How well do first-principles methods describe CsPrP4O12 (P21)?

Volume: calculated: DFT (r2SCAN) 16.22 Å³/atom | lab: 15.87 Å³/atom (diffraction)